First-principles data

HSE06@PBE predicts that Al2BN3 (space group #186) (under an applied pressure of 8 GPa) has a theoretical bandgap of 5.79 eV. optB88-vdW gives GeSiO4 (space group Cmmm) (+3% uniaxial strain along [010], other dimensions held) a theoretical bandgap of 2.25 eV. HSE06@PBE gives ZnMgO2 (space group #160) (-4.5% biaxial strain parallel to (0001)) a theoretical bandgap of 3.40 eV. In the lab, ZnMgO2 (alloy, P63mc) shows a band gap of 4.5 eV (film). HSE06@PBE predicts that Ba3ZrSn2O9 (space group P4/mmm) has a theoretical bandgap of 3.12 eV. PBE+D3(BJ) predicts that CdK2SiSe4 (space group #82) has a theoretical bandgap of 1.90 eV. GGA-PBEsol predicts that high tridymite (silica) (+1.2% [11-20] uniaxial strain) has a theoretical bandgap of 5.40 eV. In experiments on unstrained SiO2 (α-quartz, P3121), the band gap is 8.9 eV. HSE06@PBE gives Al2GaAs3 (space group #156) (lattice fixed to that of GaAl2P3) a theoretical bandgap of 1.84 eV. rVV10 gives BiInS2 (space group #187) a theoretical bandgap of 0.00 eV. PBE+D3(BJ) predicts that Mo4S7Se (space group #156) (-4.5% equibiaxial strain in (0001), other strain components zero) has a theoretical bandgap of 0.66 eV. HSE predicts that Ti3HfO8 (space group #71) (+2.25% biaxial strain parallel to (001)) has a theoretical bandgap of 3.39 eV. GLLB-SC predicts that AlGaCu2O4 (space group #12) (-1.5% biaxial strain parallel to (001)) has a theoretical bandgap of 2.69 eV. Measurements on unstrained CuAl0.5Ga0.5O2 (alloy, R-3m) find a band gap of 2.84 eV (optical absorption). LDA gives Sn3SiO8 (space group Cmmm) a theoretical bandgap of 0.99 eV. SCAN gives CuAu-I ordered InGaAs2 (space group P-4m2) (+1.5% biaxial strain in the (001) plane) (remark: doubtful: so small a gap may close between the k-points) a theoretical bandgap of 0.03 eV. In the lab, unstrained Ga0.5In0.5As (alloy, F-43m) shows a band gap of 0.75 eV. GGA-PBEsol gives niobium pentoxide (space group #25) (+0.8% biaxial strain parallel to (010)) a theoretical bandgap of 1.38 eV. As measured, Nb2O5 (phase not stated) has a band gap of 3.4 eV (n-type). PBE+D3(BJ) predicts that rhombohedral Bi2Se3 (space group R-3m) (+2% biaxial strain in the (0001) plane) (remark: doubtful: the gap is so narrow that the bands may be crossed or inverted) has a theoretical bandgap of 0.06 eV. When unstrained Bi2Se3 (trigonal layered, R-3m) is measured, the band gap is 0.2 eV (optical measurement). PBE+D3(BJ) gives selenium (space group #51) (-3% biaxial strain parallel to (001)) a theoretical bandgap of 0.00 eV. Experiment gives unstrained Se (hexagonal tellurium structure) a band gap of 1.8 eV (298 K).